Simulation summary

We ran PBE+rVV10L on zinc-blende BP [F-43m] (at 10 GPa) and found that its atomic volume is 11 Å^3/atom. Measurements on BP (F-43m) at ambient pressure find a volume of 11.68 Å³/atom (diffraction).

When InGaN2 [R-3m] is calculated with PBEsol, the crystal density is 8.035 g cm⁻³, the average distance from each atom to its closest neighbor is 2.189 angstrom, the lattice parameter a is 3.138 angstrom, the unit-cell parameter c is 15.45 angstrom and the average of the 6 shortest interatomic distances from the In site is 2.296 angstrom.

We ran PET-OMAD-S (machine-learned potential) on TiPbO3 [P4mm] and found that its atomic volume is 13 Å^3/atom. Measurements on it find a volume of 12.63 Å³/atom (diffraction).

We ran mBJ on rhombohedral Al4C3 [R-3m] (+1.5% uniaxial strain along [0001]) and found that its calculated electronic band gap is 2.0 eV. When unstrained Al4C3 (R-3m) is measured, the band gap is 2.3 eV (single crystal, optical absorption).

When half-Heusler PdScSb [F-43m] is calculated with PBEsol (remark: without LO-TO splitting), the highest-frequency Γ mode without LO–TO splitting is 219 cm^-1.

We ran PBEsol on Y2C [R-3m] (+4.5% (0001) biaxial strain) and found that its ρλ figure of merit for basal-plane transport is 15.46 10⁻¹⁶ Ω m², its ρλ product along [001] is 39.78 10⁻¹⁶ Ω m², its E_strained − E_unstrained is 49.91 meV/atom and its average in-plane stress (tensile positive) is 7.311 GPa.

When In2BAs2Sb [I-4m2] is calculated with r2SCAN+rVV10, the electronic density of states near the Fermi level (within about 0.2 eV) is 0.178 states/eV per atom.

We ran PBEsol+SOC on BaGe [Cmcm] (remark: doubtful) and found that its average vF is 3.175 10⁵ m/s.